crystal; space group; system; expt.; method; remark; result
GeSe2 (germanium diselenide); R-3m; -; -; r2SCAN+D3(BJ); doubtful: it relaxed to a cell whose proportions differ from the given one's by over 8%; "DOS within ~0.2 eV of E_F 0.267 states/eV per atom; average Fermi velocity 3.143 10⁵ m/s"
AlS; C2/m; -; -; r2SCAN+D3(BJ)-ATM; -; volume per atom 22 Å3/atom
Ru2PtIn; I4/mmm; -; -; PET-MAD-S 1.6 (machine-learned potential); -; incompressibility 205 GPa
Mg2VO4; C2/m; -; -; HSE06 hybrid DFT; -; enthalpy of formation -2.6 eV per atom
Cu2CdTiS4; I-42m; -1.5% uniaxial strain along [100], other dimensions held; -; DFT (PBEsol); doubtful; "ε_∞ (isotropic average) 11.25; directionally averaged long-wavelength refractive index 3.354"
Al4B2N4AsP; Cm; -; -; TASK; -; harmonic average of the effective mass of holes over crystal directions 0.371 mₑ
NbNiCuAl; P63mc; -; -; PET-OMat-S (machine-learned potential); without LO-TO splitting; top zone-centre optical mode 352 cm-1
zinc-blende GaN; F-43m; -; GaN (P63mc): thermal conductivity = 210 W/(m K) (300 K); DFT (PBEsol); -; "mean κ_lat (T = 300 K) 206.8 W/(m·K); Tr(κ_L)/3 at 300 K with zero isotopic mass variance 288.1 W/(m·K)"
MgCd5Te6; C222; -; -; HSE06 hybrid DFT; -; theoretical min. direct gap 1.798 eV
KTlS; P3m1; -; -; DFT (PBEsol); -; volume per atom 31 Å3/atom
AgInAt4; I-4; (001)-plane biaxial strain: -0.8%; -; r2SCAN meta-GGA; -; volume per atom 46 Å3/atom
epsilon-tetramanganese nitride; -; -; volume = 11.57 Å³/atom (diffraction); r2SCAN meta-GGA; -; volume per atom 13 Å3/atom